Calculated properties

## NaCrTiS4 (space group Cm), at 2.5 GPa
DFT (r2SCAN) results
volume: 19.3 Å³/atom

## In4AlSb5 (space group I-4m2), +1.5% shear strain between [110] and [001]
PET-OMat-S+D3(BJ) (machine-learned potential) results
remark: without LO-TO splitting
top optical phonon: 303 cm-1

## SrNiF6 (space group R-3m)
vdW-DF2 results
volume: 12.9 Å³/atom
measured: volume = 12.02 Å³/atom (diffraction)

## anti-ThCr2Si2-type Er2BiO2 (space group I4/mmm)
HSEsol results
density of states within about 0.2 eV of the Fermi level: 0.094 states/eV per atom
spin polarisation near the Fermi level: 0.02 %
largest spin moment on one atom: 2.963 μB

## Cu2SnTe3 (space group Imm2), at 6 GPa
DFT (LDA) results
volume: 25.4 Å³/atom

## wurtzite-stannite Ag2ZnSiS4, -2% biaxial strain in the (001) plane
DFT (r2SCAN) results
remark: without LO-TO splitting
top optical phonon: 536 cm-1

## niobium monoarsenide (NbAs) (space group I4_1md), -2% biaxial strain in the (110) plane
CHGNet 0.3.0 (machine-learned potential) results
volume: 17.7 Å³/atom
measured: unstrained NbAs (I41md): volume = 17.39 Å³/atom (diffraction)

## Cu3Au-type MnNi3, -2% uniaxial strain along [001]
HISS results
remark: doubtful: the run may have ended in a false, metastable or unconverged electronic or spin state
density of states within about 0.2 eV of the Fermi level: 0.297 states/eV per atom
spin polarisation near the Fermi level: -27.49 %
energy relative to the unstrained cell: 0.590 meV/atom
uniaxial stress, positive in tension: -1.294 GPa

## CoNbO3 (space group R-3)
BLYP results
remark: not the ground state
largest spin moment on one atom: 1.937 μB

## L12 tantalum trialuminide
RPA@r2SCAN results
energy of formation: -0.17 eV/atom
measured: TaAl3 (I4/mmm): formation enthalpy = -26.1 kcal/mol (298 K)

## YHTeSe (space group Pm)
DFT (r2SCAN) results
remark: doubtful: it includes the strain energy of another functional's geometry
energy of formation: -1.15 eV/atom

## Ir7Ga (space group Fm-3m)
RPA@r2SCAN results
energy of formation: -0.10 eV/atom

## WMo2S2Se4 (space group Cm), +2.4% uniaxial strain along [010]
PET-MAD-S 1.6+D3(BJ) (machine-learned potential) results
remark: without LO-TO splitting
top optical phonon: 396 cm-1

## SrCa5As3At3 (space group Cm), at 6 GPa
DFT (r2SCAN) results
lowest optical phonon at the zone centre (negative if imaginary): 60.64 cm⁻¹
mean electronic relative permittivity: 6.430
long-wavelength refractive index (mean over directions): 2.536

## KInH2F4 (space group I422)
vdW-DF2 results
energy of formation: -2.19 eV/atom

## CsRb3AuBr3 (space group Amm2)
DFT-PBEsol results
shear modulus (Hill average): 6.13 GPa
Young's modulus (Hill average): 15.84 GPa
highest zone-centre vibration of the computed cell: 89.25 cm⁻¹
energy of mixing from Cs4AuBr3 and Rb4AuBr3 in the Cmmm structure: 2.315 meV/atom
Poisson's ratio (Hill average): 0.292
longitudinal speed of sound in a polycrystal: 2.254 km/s